Simulation summary

[LDA] Sr2RhAl (R3m): cell volume per atom = 30.2 A^3/atom
[HSE06] monoclinic Rb2Na2Pb4SbAs3 (Cm), -1% isotropic strain within the (001) plane: cell volume per atom = 32.9 A^3/atom
[HSE06] orthorhombic Ca3SiO (Imma), uniaxially strained by +2% along [100]: cell volume per atom = 21.2 A^3/atom [expt.: unstrained Ca3SiO (Pnma): volume 20.98 Å³/atom (diffraction)]
[PET-OMat-S (machine-learned potential)] U2CoPtGe (Pmc21): cell volume per atom = 18.2 A^3/atom
[MACE-MPA-0 (machine-learned potential)] rhombohedral Sc3Ti5N8 (R-3m), uniaxially strained by -1% along [1-100]: cell volume per atom = 10.2 A^3/atom
[r2SCAN] tetragonal Sc5RuAg4 (P4/mmm): cell volume per atom = 19.1 A^3/atom
[LDA] alpha-PbO, uniaxially strained by -1% along [100]: cell volume per atom = 19.0 A^3/atom [expt.: unstrained PbO (P4/nmm): volume 19.83 Å³/atom (295 K, diffraction)]
[PBEsol] cubic TaPd7 (Fm-3m): cell volume per atom = 14.8 A^3/atom
[PBEsol] rhombohedral Mn3Si2 (R-3m): cell volume per atom = 12.2 A^3/atom
[r2SCAN] trigonal Au4In3Sb3 (P3m1), -2% isotropic strain within the (0001) plane: cell volume per atom = 23.8 A^3/atom
[PET-OMat-S (machine-learned potential)] orthorhombic Ta2Ir5Co (Amm2), -1% isotropic strain within the (001) plane: cell volume per atom = 14.5 A^3/atom
[HSE06] CoSe2 (C2/m): cell volume per atom = 16.9 A^3/atom [expt.: CoSe2 (Pa-3): volume 16.76 Å³/atom (diffraction)]
[PBEsol] B2 NiAl (Pm-3m): cell volume per atom = 11.7 A^3/atom [expt.: volume 11.96 Å³/atom (diffraction)]
[HSE12s] tetragonal LuNiGa5 (P4/mmm), +1.5% isotropic strain within the (001) plane: cell volume per atom = 17.3 A^3/atom
[PBEsol] orthorhombic SrZrSe3 (Pnma): cell volume per atom = 24.9 A^3/atom
[r2SCAN] orthorhombic Fe3Ir3Co8 (Cmmm), uniaxially strained by +3% along [010]: cell volume per atom = 12.1 A^3/atom
[PBEsol] orthorhombic K2CdSiTe4 (Fmm2): cell volume per atom = 31.6 A^3/atom
[r2SCAN] trigonal InGaB2N4 (P3m1): cell volume per atom = 9.5 A^3/atom
[PBEsol] trigonal In2PAs (P-3m1), P-3m1 ordering, 25% unlike pairs: cell volume per atom = 21.8 A^3/atom
[PET-OMat-S (machine-learned potential)] V4Co5Sb5 (I-4), -1% biaxial strain in the (100) plane: cell volume per atom = 16.9 A^3/atom
[r2SCAN] tetragonal CoPtPd2 (I-4m2): cell volume per atom = 14.2 A^3/atom
[PET-OMat-S (machine-learned potential)] tetragonal Rh4Cu2In2BC (I4/mmm): cell volume per atom = 13.7 A^3/atom
[PBEsol] tetragonal CrGeAl2 (I4/mmm): cell volume per atom = 14.3 A^3/atom
[PET-MAD-S 1.6 (machine-learned potential)] L12 Pt3Ag, uniaxially strained by +0.75% along [111]: cell volume per atom = 15.7 A^3/atom [expt.: unstrained Pt3Ag (Pm-3m): volume 14.83 Å³/atom (diffraction)]
[rev-vdW-DF2] Sr2CaBr6 (C2/m), +1.5% uniaxial strain along [001]: cell volume per atom = 34.2 A^3/atom
[HSE06+D3(BJ)] trigonal Al6Te2Se3S (P3m1): cell volume per atom = 25.0 A^3/atom
[optPBE-vdW] tetragonal Ca2Li5Al2 (P4/mmm): cell volume per atom = 23.0 A^3/atom
[r2SCAN] orthorhombic SrFe2O4 (Imma): cell volume per atom = 12.7 A^3/atom [expt.: SrFe2O4 (P21/c): volume 14.32 Å³/atom (diffraction)]
[PET-OMAD-S (machine-learned potential)] monoclinic Y2Mn2Ga2B (C2/m), -1% isotropic strain within the (100) plane: cell volume per atom = 16.1 A^3/atom
[HISS] Mg4Pt2PdCu (R-3m): cell volume per atom = 15.6 A^3/atom
[r2SCAN] cubic PbZrO3 (Pm-3m): cell volume per atom = 14.4 A^3/atom [expt.: PbZrO3 (Pbam): volume 14.25 Å³/atom (300 K, diffraction)]
[PBEsol] Sc3Ga2Al3N8 (Cmm2): cell volume per atom = 12.1 A^3/atom